Computed values

GGA-PBEsol gives half-Heusler yttrium platinum antimonide (external pressure of 2 GPa) a lowest optical phonon at the zone centre (negative if imaginary) of 138.0 cm⁻¹, a mean lattice thermal conductivity at 300 K of 6.320 W/(m K) and a mean lattice thermal conductivity at 300 K with a single isotope of each element of 6.348 W/(m K).
GGA-PBEsol predicts that Pb2SnS2Se (I4/mmm) ((001) biaxial strain, ε_∥ = +1.5%, ε_⊥ = 0) has a mean distance to the nearest neighbour of 2.936 Å, a shortest distance from S to its first shell of neighbours of 2.895 Å and a longest distance from S to its first shell of neighbours of 3.001 Å.
r²SCAN predicts that silicon carbide (P-6m2) has a calculated band gap of 0.92 eV. Experiment gives SiC (hexagonal, P63mc) a band gap of 3.0 eV (300 K).
DFT-LDA gives LiPdGa2 (Fm-3m) an elastic constant C44 of 73.95 GPa and a Poisson's ratio (Hill average) of 0.361.
GGA-PBEsol predicts that Ga3NP2 (I-4m2) (biaxially strained by +0.75% in the (001) plane) has a calculated band gap of 0.27 eV.
GGA-PBEsol gives TiWCuAl (F-43m) a resistivity at 300 K of 63.7 μΩ cm.
GGA-PBEsol predicts that 2H-AgGaO2 (P63/mmc) has a volume of 11.9 Å³/atom. In experiments on AgGaO2 (Pna21), the volume is 13.59 Å³/atom (293 K, diffraction).
GGA-PBEsol gives ZrWGe2 (P-6m2) (remark: without LO-TO splitting) a highest zone-center phonon of 271 cm-1.
GGA-PBEsol predicts that cubic trivanadium silicide has a bulk modulus of 209 GPa. In experiments on it, the bulk modulus is 176.37 GPa (298 K, adiabatic).
PET-OMAD-S (machine-learned potential) predicts that beta-cesium chloride has a volume of 40.9 Å³/atom. Experimentally, it has a volume of 43.24 Å³/atom (diffraction).
r²SCAN gives Li6BiSb (Pmmn) (2 + 2 superlattice) a volume of 18.0 Å³/atom.
GGA-PBE predicts that D022 niobium trialuminide (I4/mmm) (-1% [110] uniaxial strain) has a calculated band gap of 0.00 eV. Experiment gives unstrained NbAl3 (tI8 (Al3Ti type), I4/mmm) a band gap of 0 eV (a metal, no gap).